Calculated properties

The reaction [C5H7O2]* + HfCl4 → Cl* + [C5H7O2]HfCl3* at a full inhibitor layer of acetylacetone (enol) (bound by Hacac + OH* → C5H7O2* + H2O; 2.0 per nm²) on amorphous TiO₂ surface bearing 4.1 OH groups per nm² (supercell area 1.46 nm², p_gas = 10 Pa) was studied in transition-state theory on ωB97M-V//r²SCAN+rVV10 (remark: not checked against measurements; a higher saddle may lie on the way; one patch of a glass that a learned potential made; the product can fall back, so it assumes a further step that takes 1 s; with estimated vibrations), where its log10 of the net rate per site in s⁻¹, ignoring competing reactions (150 °C) equals -10.3, its log10 of the net rate per site in s⁻¹, ignoring competing reactions (250 °C) equals -8.3 and its log10 of the net rate per site in s⁻¹, ignoring competing reactions (350 °C) equals -7.0.
A phosphorus dopant on an aluminum site (PAl) in α-alumina (total magnetic moment 1 μB for q = -3 and 0 μB for q = -4) was studied in DD-r²SCAN (remark: one charge is never the lowest (negative U); an unsure charge correction; such values missed their lab check), where its vertical photoionization energy (electron release from charge -4) equals 3.83 eV and its vertical emission energy if radiative (hole capture at charge -4) equals 6.32 eV.
Within HSE06 on r²SCAN geometries, a Ga atom (neighbours O at 1.85, 1.88, 1.89 and 1.96 Å; nearest metal Ga at 2.93 Å; 5.03 Å from the defect) at an O vacancy holding two H (charge +1; as H2; the missing O was bonded to 3 Ga; nearest metals Ga at 1.9 Å, Ga at 2.4 Å, Ga at 2.8 Å, Ga at 3.0 Å and Ga at 3.2 Å) in non-crystalline In–Ga–Zn oxide with [In]:[Ga]:[Zn] = 1:4:1 (remark: a learned potential made the glass; this form is never the stable one in HSE06) is found to have a net s spin on the atom (in its PAW sphere) of 0.003 electrons, a net p spin on the atom (in its PAW sphere) of 0.002 electrons and a net d spin on the atom (in its PAW sphere) of 0.000 electrons.
An O atom (bonded to 1 In and 2 Ga; 3.11 Å from the defect) at an O vacancy holding one H (charge +1; as H on metal; the missing O was bonded to 1 In, 1 Ga and 2 Zn; nearest metals Zn at 2.0 Å, Zn at 2.0 Å, In at 2.5 Å, Ga at 2.9 Å and Ga at 3.2 Å) in non-crystalline In–Ga–Zn oxide with [In]:[Ga]:[Zn] = 3:1:2 was studied in LAK on r²SCAN geometries (remark: such values missed their lab check; a learned potential made the glass), where its quadrupole coupling C_Q of ¹⁷O equals 4.99 MHz.
Within PBEsol on rescaled r²SCAN geometries, interstitial N in Mo [Im-3m] (under 1 bar of N2, if no compound forms) (remark: the same calculation in r2SCAN missed its lab check on heats of solution) is found to have a log10 of the solubility in N atoms per host atom (100 °C) of -7.9, a log10 of the solubility in N atoms per host atom (400 °C) of -6.1 and a log10 of the solubility in N atoms per host atom (800 °C) of -5.2.
the tetragonal (P42/nmc) phase of HfO₂ doped with Ba on 9.38% of cation sites, with 4.69% of the O sites vacant for charge compensation (cell and ions relaxed to zero stress, single Hf₂₉Ba₃O₆₁ SQS cell) was studied in r²SCAN+rVV10 (remark: not checked against measurements; the tetragonal cell is distorted, and is tetragonal only on average), where its mean optical permittivity equals 4.63.
Ti-site-substituted SrTiO₃ in the perovskite structure (1 Zr per 4 f.u.) (biaxially strained (110) film, ε = +2%, space group P1, pseudo-cubic frame with a ≤ b) was studied in PBEsol (remark: the same calculation in PBEsol on the r2SCAN+rVV10 structure missed its lab check; for one orientation of the dopants), where its optical permittivity along a equals 5.51, its optical permittivity along b equals 5.52 and its optical permittivity along c equals 5.34.
ZnO (P63mc) with Hf on 2.78% of the Zn sites (1.2×10²¹ cm⁻³) (periodic array of neutral dopants, at the undoped r2SCAN lattice) was studied in r2SCAN (remark: the same calculation in HSE06 missed its lab check), where its change from spin-orbit coupling in the optical effective mass (undoped host with as many electrons in rigid bands) equals 0.0 %.
Within r²SCAN+rVV10//rev-vdW-DF2, the step in which adsorbed Al(CH₃)₂Cl₂ and adsorbed Rh(CO)₂ react to give adsorbed Rh(CH₃)(CO)₂ and adsorbed Al(CH₃)Cl₂ on Al/Rh-terminated RhAl(110) (remark: this method puts whole depositions too far uphill) is found to have a reaction energy (each species adsorbed separately) of -0.12 eV.
A carbon dopant on a silicon site next to an aluminum dopant on a silicon site (CSi–AlSi) in α-quartz silica (charge 0, spin 1/2, about C1 symmetry, nucleus: Si with 4 O at 1.60 to 1.66 Å, 1.66 Å from the atom with the most spin) was studied in PBEsol on HSE06 geometries, where its net spin on the atom (in its Voronoi cell) equals -0.006 electrons.
A zirconium monovacancy (VZr) in HZO (HfZrO₄) [Pc] (total magnetic moment 1 μB for q = -1 and 0 μB for q = -2) was studied in HISS (remark: the host also self-traps holes; from an extrapolated curve; such barriers missed their lab check, and real ones can be far lower), where its classical capture barrier from the configuration-coordinate curves (hole capture at charge -2) equals 0.09 eV.
The band of the rock of CH2 bonded to C and N (mixed with the rock of CH3 bonded to C; 3 modes per cell) at the reacting site after the step Si-H* + Hf(NEtMe)4 → Si-Hf(NEtMe)3* + HNEtMe on Si(111), with one H on each top Si atom (1.2 nm² cell) was studied in r²SCAN+rVV10 (remark: the product may have lower forms), where its harmonic wavenumber (intensity-weighted mean) equals 791 cm-1 and its harmonic wavenumber with D in place of H equals 585 cm-1.
Within r²SCAN with semicore states, a Ga atom (bonded to 4 O at 1.84 to 1.94 Å) in amorphous ternary oxide containing gallium and zinc in a mole ratio of 5 to 1 (pristine, quenched model 2) (remark: such values missed their lab check; a learned potential made the glass) is found to have a quadrupole coupling C_Q of ⁷¹Ga of 20.5 MHz.
Within r²SCAN+rVV10, the reaction HfCl4 → HfCl3* + Cl* at a full inhibitor layer of (dimethylamino)trimethylsilane (bound by SiMe3(NMe2) + H* → SiC3H9* + C2H7N; 3.4 per nm²) on amorphous InGaZnO₄ surface bearing 6.9 OH groups per nm² (in-plane cell area 1.16 nm²) (remark: not checked against measurements; from a constrained structure, not a true saddle; one patch of a glass that a learned potential made; the slab has a lower form) is found to have a transition-state energy (relative to the separated reactants) of 1.04 eV, an activation barrier (from the adsorbed state) of 1.42 eV and a shift of the transition-state energy by the inhibitor (inhibited less uninhibited surface, each at its best site) of 2.88 eV.
a free-standing (110) film of 8 cation layers cut from monoclinic (P21/c) HfO2 (at +1.5% biaxial strain, bare) was studied in r²SCAN+rVV10 (remark: not checked against measurements; the k-mesh can miss a band edge), where its electron affinity (from the bulk band edge, mean of both faces) equals 1.63 eV.
the aqueous half-reaction [TiO(H2O)5]²⁺ + e⁻ ⇌ [Ti(OH)2(H2O)4]⁺ was studied in PBE0-D3(BJ)/SMD//B3LYP-D4 with no outer waters and a literature proton hydration energy (remark: the same calculation in ωB97M-V/SMD missed its lab check; the method's mean absolute error on like measurements is 0.38 V), where its standard reduction potential vs SHE equals 0.00 V.
The reaction RuO4 → RuO3* + O* at a full inhibitor layer of thiophene (bound by thiophene → C4H3S* + ½ H2; 3.9 per nm²), less one molecule per cell, on clean TiN(100) surface (in-plane cell area 1.78 nm²) was studied in r²SCAN+rVV10 (remark: an unconfirmed saddle; other bonds change too), where its Bader charge of the reacting Ti atom at the transition state equals 1.96 e, its Bader charge of the reacting Ru atom at the transition state equals 1.33 e and its Bader charge of the reacting O atom at the transition state equals -0.97 e.
Within r²SCAN+rVV10, one lead atom on free-standing monolayer 1H-MoS₂ with one molybdenum vacancy (remark: not checked against measurements; assumes that the spin changes freely; leaving the opening costs more) is found to have a barrier to pass through the sheet from where it lands of 1.29 eV.
Within RPBE + harmonic transition-state theory on rescaled r²SCAN geometries and vibrations, one additional O atom incorporated in an amorphous Ru₇₀Ta₃₀ matrix (ensemble average over cells, tunneling effects ignored) (remark: not checked against measurements; a most stable site has a host atom moved to another place, and a lower one may have been missed; for H in metallic glasses such barriers are mostly above the measured ones; a learned potential made the glass; may be off by several orders of magnitude) is found to have a log10 of the diffusivity in m²/s (25 °C) of -36.9, a log10 of the diffusivity in m²/s (100 °C) of -30.8 and a log10 of the diffusivity in m²/s (400 °C) of -20.1.
vacancy-compensated Y-doped Pca2₁ HfO₂, Y on 12.5% of cation sites and vacancies on 3.12% of O sites ((111) film, 0% biaxial strain, Hf₂₈Y₄O₆₂ SQS cell, single domain, axis 1 = long axis, axis 3 ∥ P (fluorite reference)) was studied in r2SCAN (remark: not checked against measurements), where its piezoelectric constant e33 equals -0.61 C/m², its piezoelectric constant e31 equals -0.56 C/m², its piezoelectric constant e32 equals -0.98 C/m², its piezoelectric constant e15 equals 0.10 C/m² and its piezoelectric constant e24 equals 0.64 C/m².
Within r²SCAN+rVV10, t-phase Hf₀.₅Zr₀.₅O₂ (space group P42/nmc) with 6.25 cation% Ge and 6.25 cation% Ti (cell and ions relaxed to zero stress, single Hf₁₄Zr₁₄Ge₂Ti₂O₆₄ SQS cell) is found to have a density of 7.905 g/cm³.
Within PBEsol, the tetragonal (P42/nmc) phase of ZrO₂ doped with Mn on 3.12% of cation sites, with 1.56% of the O sites vacant for charge compensation (cell and ions relaxed to zero stress, single Zr₃₁MnO₆₃ SQS cell) (remark: the same calculation in r2SCAN+rVV10 missed its lab check) is found to have a mean static permittivity (at fixed strain) of 50.8, a lowest principal static permittivity (at fixed strain) of 20.7, a middle principal static permittivity (at fixed strain) of 65.5 and a highest principal static permittivity (at fixed strain) of 66.3.
the reaction Al(N(CH3)2)2(Cp)* → Al(N(CH3)2)(Cp)* + N(CH3)2* on Al/Sc-terminated Al3Sc(111) was studied in r²SCAN+rVV10//rev-vdW-DF2 (remark: the same calculation in rev-vdW-DF2 missed its lab check), where its activation barrier from the adsorbed reactant equals 0.63 eV and its energy of the transition state relative to the gas-phase reactant equals -1.56 eV.
The reaction O-H* + Hf(OtBu)4 → O-Hf(OtBu)3* + tBuOH (Hf(OtBu)4 = tetrakis(tert-butoxo)hafnium) on amorphous MoO3 with 4.1 OH per nm² (a model of molybdenum's native oxide) (1.46 nm² cell, gas at 10 Pa) was studied in transition-state theory on r²SCAN+rVV10 (remark: this method missed its lab check on sticking probabilities; a structure isn't fully relaxed; an upper limit; no saddle was found; one patch of a glass that a learned potential made; with estimated vibrations), where its log10 of the net rate per site in s⁻¹, ignoring competing reactions (150 °C) equals 4.1, its log10 of the net rate per site in s⁻¹, ignoring competing reactions (250 °C) equals 4.0, its log10 of the net rate per site in s⁻¹, ignoring competing reactions (350 °C) equals 4.0 and its log10 of the net rate per site in s⁻¹, ignoring competing reactions (450 °C) equals 3.9.
A carbon interstitial (Cᵢ) in indium nitride (InN) was studied in r²SCAN with HSE06 band edges + a hydrogenic model with r²SCAN's band mass (remark: an unsure finite-size correction; a lower state may be missing; this method missed its lab check), where its transition level above valence band (+1/0) equals 0.67 eV and its transition level below conduction band (+1/0) equals 0.01 eV.
W [Im-3m] (in tension along [221], other stresses relaxed) was studied in r2SCAN, where its shortest W-W distance (among the unstrained crystal's neighbours, at the highest stress) equals 2.67 Å and its longest W-W distance (among the unstrained crystal's neighbours, at the highest stress) equals 3.48 Å.
Within r²SCAN+rVV10, wz-Al₀.₇₅Sc₀.₂₅N with a cation-site Gd concentration of 12.5% (cell and ions relaxed to zero stress, single Al₃₀Sc₁₂Gd₆N₄₈ SQS cell) is found to have a mean Born effective charge of N (perpendicular to c) of -2.81 e and a mean Born effective charge of N (along c) of -2.99 e.
The reaction Et* + H* → C2H6 (ligand's removal by adsorbed hydrogen; following C2H6 → Et* + H*) on bare Ir(111) surface (in-plane supercell area 1.02 nm²) was studied in RPBE//r²SCAN+rVV10 (remark: not checked against measurements), where its activation barrier equals 0.58 eV and its reverse barrier (from the adsorbed products) equals 0.88 eV.
BiPdTe [P2₁3] (geometry optimized at the r²SCAN level) was studied in r²SCAN with spin–orbit coupling + Boltzmann transport with a constant mean free path (remark: the same calculation in r2SCAN missed its lab check; without dispersion, so weakly bound layers or chains may lie too far apart; the mean Hall coefficient's sign depends on the scattering that is assumed), where its ordinary weak-field Hall coefficient at 295 K (negative if electron-like) equals 1.75 ×10⁻¹⁰ m³/C.
An In atom (bonded to 5 O at 2.07 to 2.46 Å; 0.4 Å into the amorphous InGa3Zn2O8 from the interface) in a stack of amorphous Al2O3 on amorphous InGa3Zn2O8 was studied in HSE06 (remark: one small model of the interface), where its intrinsic-atomic-orbital (IAO) charge of In (ground state) equals 1.26 e.
Ru thermal ALD on Ru(0001) with RuH₂(PF₃)₄ as the precursor and O₃ as the co-reactant (doses: 10 Pa for 2 s then 100 Pa for 10 s, with 5 s purges) was studied in a mean-field microkinetic model on optB88-vdW//rev-vdW-DF2 (worse than guessing on published processes) (remark: this model missed its lab check; self-limited growth; growth that counts as self-limited may still rise with the dose), where its net Ru growth per cycle (200 °C) equals 2.6 atoms/nm².
Within rev-vdW-DF2, α-vanadium pentoxide (remark: has imaginary modes) is found to have a volume of 12.8 Å³ per atom. As measured, it has a volume of 12.65 Å³/atom (diffraction).